DFT results

crystal	symmetry	case	method	remark	result	lab value
SrHfPt2Bi2	R3m, #160	-	PBEsol	-	lattice constant a 4.651 Å; lattice parameter c 24.21 Å; calculated density 11.80 g cm⁻³; mean distance to the closest neighbouring atom 2.770 Å; mean separation ⟨d⟩ between strontium and its 10 closest neighbors 3.292 Å	-
Ca3PbF8	Cmmm, #65	Cl_F defect (next to 3 Ca, 6 F and 1 Pb), 1 in every 16 substituted	optB88-vdW	doubtful: it includes the strain energy of another functional's geometry	substitutional energy 3.2 eV	-
Al2AsSb(11-20) surface	P3m1, #156	t_film = 10.4 Å	HSE06	-	theoretical energy band gap 1.7 eV	-
Zn2SSe(11-20) surface	P3m1, #156	t_film = 7.8 Å	r2SCAN+D3(BJ)	-	theoretical lowest direct bandgap 2.975 eV	-
FeCo2(0001) surface	P-3m1, #164	t_film = 18.5 Å	PW91	doubtful: it includes the strain energy of another functional's geometry	specific surface energy 2.2 J m⁻²	-
AgCu2Sn	P-6m2, #187	-	LDA	-	mean atomic volume 17 Å³ per atom	-
Ga3AlO6	Cm	-	PBE+D3	-	theoretical largest gap near E_F 2.832 eV; theoretical gap between the highest occupied and lowest unoccupied levels 2.832 eV	Al0.5Ga1.5O3 (alloy, monoclinic beta, C2/m): band gap 5.15 eV (film, XPS energy loss onset)
MnP-type nickel monosilicide(100) surface	Pnma, #62	t_film = 10.3 Å	PBE	-	mean density of states in a window of roughly ±0.2 eV centred on E_F 0.417 states/eV per atom	-
Hf3As2S3(10-10) surface	P-62m, #189	t_film = 6.2 Å	PBEsol	-	electron affinity (EA) 3.6 eV	-
MgCd2ZnTe4	I-4	-	LDA	-	theoretical energy band gap 1.2 eV	-
HfTi2NiSi4	Pm	-	vdW-DF-cx	-	mean density of states in a window of roughly ±0.4 eV centred on E_F 0.553 states/eV per atom	-
rock-salt silver(I) chloride	Fm-3m, #225	neutral Ag_i defect, 32-atom cell, Ag-rich growth conditions	WC	doubtful: it includes the strain energy of another functional's geometry	defect formation energy 1.5 eV	-
RhPt(101) surface	P4/mmm, #123	t_film = 6.8 Å	MACE-MPA-0 (machine-learned potential)	-	specific surface energy 1.7 J m⁻²	-
ZrSSe	P3m1, #156	neutral S_Se defect, relative to the pure elements, supercell of 27 atoms	r2SCAN+D3(BJ)	-	defect formation energy -0.4 eV	-
TiCr2Si6(001) surface	C222, #21	t_film = 6.3 Å	LDA	doubtful	mean density of states in a window of roughly ±0.2 eV centred on E_F 0.757 states/eV per atom	-
AlGaP2	P-4m2	neutral Ga vacancy, 32-atom cell, from the pure elements	PBE	-	defect formation energy 4.6 eV	-